With HSE06, we obtain for Ti6Pt7Al16 (space group Fm-3m) a density of states within about 0.4 eV of the Fermi level of 0.229 states/eV per atom.
Calculations on tetragonal Be1 Sb2 Si1 (110) (space group I-42d, No. 122) (12.3 Å film) with r²SCAN yield an ionization potential of 4.90 eV.
Experimentally, WS2 (P63/mmc) has a band gap of 1.4 eV (indirect, bulk). Calculations on 2H-WS2 (space group P63/mmc) with HSE06+D3(BJ) yield a calculated widest gap near the Fermi level of 1.312 eV and a calculated gap between filled and empty levels of 1.312 eV.
Calculations on monoclinic N2 V1 Zr2 (110) (space group C2/m, No. 12) (12.3 Å film) with r²SCAN yield a mean distance to the nearest neighbour of 2.046 Å, a distance between the film's outermost nuclei of 11.82 Å and a shortest distance between two atoms of 1.881 Å.
With r²SCAN, we obtain for orthorhombic As2 Ba1 Ca1 Zn1 (110) (space group Cmc2<sub>1</sub>, No. 36) (8.4 Å film) an ionization potential of 3.12 eV.
Calculations on MgZrRhZn (space group F-43m) with r²SCAN yield a lattice constant a of 6.456 Å.
With r2SCAN+D3(BJ), we obtain for the (100) surface of Zr4N3 (space group I4/mmm) (9.1 Å film) a work function of 2.72 eV.
With HSEsol, we obtain for the (11-20) surface of YAlCO (space group R-3m) (6.9 Å film) a calculated band gap of 2.13 eV.
With LDA, we obtain for trigonal Ge1 Pd2 (space group P31m, No. 157) a density of states within about 0.4 eV of the Fermi level of 0.241 states/eV per atom.
With r²SCAN, we obtain for orthorhombic Mo1 Ru2 Si3 Zr3 (space group Amm2, No. 38) a lattice constant a of 3.500 Å, a lattice constant b of 11.88 Å, a lattice constant c of 6.968 Å, a density of 7.519 g/cm³, a mean distance to the nearest neighbour of 2.580 Å and a shortest distance between two atoms of 2.438 Å.
Experiment gives LiNbO3 (R-3) a = 5.212, c = 14.356 Å (powder, Powder X-ray Rietveld refinement). Experiment gives LiNbO3 (R3c) a density of 4.63 g/cm³ (single crystal). Calculations on ilmenite LiNbO<sub>3</sub> with PBEsol yield a lattice constant a of 5.193 Å, a lattice constant c of 14.16 Å, a density of 4.456 g/cm³, a mean distance to the nearest neighbour of 1.936 Å and a mean distance from Li to its 6 nearest neighbours of 2.185 Å.
Calculations on a chlorine-on-oxygen substitution (next to 1 Ge) in melilite-type Ba<sub>2</sub>MgGe<sub>2</sub>O<sub>7</sub> (1 in 14) with r²SCAN yield a net spin moment of the cell of 1 μB and a largest spin moment on one atom of 0.145 μB.
Calculations on neutral antisite hafnium on the titanium sublattice in tetragonal Hf1 N4 Ti1 Zr2 (space group I-4m2, No. 119) (32-atom cell) with BEEF-vdW yield a density of states within about 0.4 eV of the Fermi level of 0.388 states/eV per atom.
With BEEF-vdW, we obtain for a neutral Ni-on-In antisite in Ni8In2Bi (space group P4/mmm) (44-atom cell) a density of states within about 0.4 eV of the Fermi level of 1.041 states/eV per atom, a spin polarisation near the Fermi level of -17.21 %, a net spin moment of the cell of 4.197 μB and a largest spin moment on one atom of 0.598 μB.
Calculations on orthorhombic Rh1 Ti3 (001) (space group Cmcm, No. 63) (8.8 Å film) with HSE06 yield a work function of 4.31 eV.
With r²SCAN, we obtain for rhombohedral Cd3 Hg2 S1 Te4 (11-20) (space group R3m, No. 160) (6.8 Å film) a calculated smallest direct gap of 1.524 eV.